DFT results

Formula & Symmetry & System & Method & Remark & Calculated E$_{gap}$ [eV] & observed \\
\hline
GeSi$_{3}$W$_{2}$ & - & (010)-cut slab, ~12 Å thick ({110} of the parent tetragonal lattice), outermost Ge replaced by Hf & GGA-PBE & - & 0.00 & - \\
CdSb-type zinc monoantimonide & - & - & PBE0@PBE & - & 1.08 & band gap 0.56 eV (orthorhombic, 0 K) \\
WMo & Imma & (001) surface, 17.8 Å film & GGA-PBEsol & - & 0.00 & - \\
CdI2-type magnesium chloride & - & - & HSE06@PBE & - & 6.94 & MgCl2 (R-3m): band gap 7.5 eV (estimated from Cl K X-ray emission and absorption spectra) \\
Ru2GaAl & P4/mmm & - & PW91 & - & 0.00 & - \\
cubic potassium hexafluorocobaltate(III) & Fm$\bar{3}$m & - & MS2 & - & 2.90 & - \\
monoclinic AlGaScSi$_{2}$Ta & C2 & - & GGA-PBE & - & 0.00 & - \\
rock-salt magnesium sulfide & - & (001)-oriented surface, 10.4 Å thick & HSE06@PBE & - & 3.96 & - \\
VReSeS$_3$ & - & atomically thin sheet & HSE06 hybrid DFT & - & 1.58 & - \\
rhombohedral CdMgTe$_{2}$ & R3m & - & HSE06@PBE & - & 1.92 & - \\
tetragonal Be$_{2}$CaGe$_{2}$ & P4/nmm & - & RPBE+D3 & - & 0.00 & - \\
monoclinic Cu$_{5}$Ir & C2/m & (100)-oriented surface, 18.8 Å thick & GGA-PBEsol & - & 0.00 & - \\
ZnTe & F-43m & - & HSE06@PBE & - & 1.90 & band gap 2.26 eV \\
monoclinic Si$_{3}$Sn & C2/m & - & PBE0@PBE & - & 1.46 & - \\
Ca2NBr & R-3m & (11-20) surface, 7.3 Å film & GGA-PBEsol & - & 1.29 & - \\
monoclinic CoFe$_{4}$ & C2/m & (100)-oriented surface, 6.9 Å thick & DFT-LDA & doubtful & 0.00 & - \\
cubic cobalt & Fm$\bar{3}$m & - & r2SCAN meta-GGA & - & 0.00 & band gap 0 eV (A1, metallic, no gap) \\
half-Heusler MgCuBi & F-43m & - & PBE+D3(BJ) & - & 0.00 & - \\
tetragonal lithium indium oxide & I4$_{1}$/amd & (001)-oriented surface, 7.0 Å thick & HSE06@PBE & - & 2.32 & bulk LiInO2 (tetragonal, I41/amd): band gap 4.0 eV (powder, UV-vis diffuse reflectance) \\
alpha-GaHO$_{2}$ & Pnma & (010)-oriented surface, 7.4 Å thick & HSE06@PBE & - & 4.31 & GaHO2 (α, orthorhombic, Pnma): optical gap 5.27 eV (direct allowed, sol-gel film on quartz annealed at 300 C, UV-VIS absorption) \\
orthorhombic AsO$_{4}$P & Pnma & two-dimensional crystal, 1-layer & HSE06@PBE & - & 6.15 & - \\
GaInSe$_{2}$ & - & two-dimensional crystal & rSCAN & - & 1.84 & - \\
cubic iridium monosilicide & P2$_{1}$3 & (001)-oriented surface, 9.5 Å thick & DFT-LDA & - & 0.00 & - \\
InSbSe$_{3}$ & - & two-dimensional crystal & HSE06 hybrid DFT & - & 0.62 & - \\